Computed values

Within GGA-PBEsol, AlLiO₈S₂ (#12) is found to have a volume of 11 Å³/atom.
HfSe₂ (#166) (0.5 GPa) was studied in PET-OMat-S+D3(BJ) (machine-learned potential), where its volume equals 25 Å³/atom.
Within rSCAN, Hf₂RuV (#123) (remark: not the ground state) is found to have a volume of 18 Å³/atom.
Within PET-OMat-S (machine-learned potential), HgLi₂SeSnTe₃ (#8) (uniaxial strain ∥ [010]: +1.6%) is found to have a volume of 32 Å³/atom.
Au₆In₃Nb₂Ta (#65) was studied in r2SCAN+D3(BJ)+SOC, where its volume equals 18 Å³/atom.
HfTi2CN (Imm2) was studied in r2SCAN+SOC, where its volume equals 13 Å³/atom.
zinc-blende HgTe (4 GPa) was studied in PET-OMat-S (machine-learned potential), where its volume equals 34 Å³/atom. Experimentally, HgTe (F-43m) at ambient pressure has a volume of 33.50 Å³/atom (diffraction).
Within PET-OMAD-S (machine-learned potential), H₅KNa₄ (#166) is found to have a volume of 15 Å³/atom.
Within PET-OMAD-S+D3(BJ) (machine-learned potential), Al₃GaIn₂P₆ (#115) is found to have a volume of 21 Å³/atom.
Within r²SCAN, Ac₂INTe (#12) is found to have a volume of 35 Å³/atom.
Within PET-OMat-S+D3(BJ) (machine-learned potential), CuZnScSe3 (Cm) is found to have a volume of 23 Å³/atom.
Within SevenNet-0 (machine-learned potential), Ca₅OSb₂Te (#123) is found to have a volume of 28 Å³/atom.